Calculated properties

| formula | space group | case | method | remark | result | experimental value |
|---|---|---|---|---|---|---|
| Mg2ScSbO6 | R3 | - | DFT-PBEsol | - | orientationally averaged effective hole mass (harmonic average) 2.581 m0; arithmetic mean of the Voigt and Reuss shear moduli 92.20 GPa; polycrystalline Young's modulus (Hill) 233.5 GPa; C11 296.3 GPa; C12 118.2 GPa | - |
| WSe2 | P-6m2 | - | DFT (LDA) | - | orientationally averaged effective hole mass (harmonic average) 0.985 m0 | WSe2 (1H monolayer, P63/mmc): hole mass 0.42 m_e (monolayer, doped, scanning SET compressibility) |
| ordered Ba0.25Sr0.75O | Pm-3m | - | DFT-PBEsol | - | orientationally averaged effective hole mass (harmonic average) 0.842 m0 | - |
| ordered Sn0.75Si0.25SSe | P2/m | +1.5% biaxial strain in the (100) plane | rev-vdW-DF2 | - | orientationally averaged effective hole mass (harmonic average) 0.755 m0; ΔE vs. the undeformed cell 4.369 meV per atom; average in-plane normal stress (+ tensile, − compressive) 1.957 GPa | - |
| ScAlO3 | P21/m | - | DFT (LDA) | doubtful | orientationally averaged effective hole mass (harmonic average) 2.240 m0 | - |
| NiAs-type BaO | P63/mmc | -3% biaxial strain in the (10-10) plane, other dimensions held | DFT (LDA) | doubtful | orientationally averaged effective hole mass (harmonic average) 0.818 m0 | - |
| C4H20Cl6Ir2O6 | P-1 | +1.6% biaxial strain in the (001) plane | rev-vdW-DF2 | doubtful | orientationally averaged effective hole mass (harmonic average) 6.944 m0 | - |
| Cd6SSe2Te3 | Pmm2 | - | DFT-r2SCAN | - | orientationally averaged effective hole mass (harmonic average) 0.228 m0; arithmetic mean of the Voigt and Reuss shear moduli 14.69 GPa; polycrystalline Young's modulus (Hill) 39.86 GPa; VRH Poisson's ratio 0.357; longitudinal sound velocity vl (polycrystalline) 3.460 km/s | - |
| C9H7N5 | P-1 | at 1.5 GPa | r2SCAN+D3(BJ)-ATM | doubtful | orientationally averaged effective hole mass (harmonic average) 3.326 m0 | - |
| Cd2Zn4S5Te | P3 | -3% biaxial strain in the (0001) plane | DFT-r2SCAN | - | orientationally averaged effective hole mass (harmonic average) 0.414 m0; ΔE vs. the undeformed cell 17.56 meV per atom; average in-plane normal stress (+ tensile, − compressive) -4.058 GPa | - |
| ordered In0.75Al0.25P0.75Sb0.25 | Pm | - | DFT-r2SCAN | doubtful: the gap is so narrow that the bands may be inverted | orientationally averaged effective hole mass (harmonic average) 0.153 m0 | - |
| C6H12S2 | P-1 | - | rVV10 | doubtful | orientationally averaged effective hole mass (harmonic average) 4.874 m0 | - |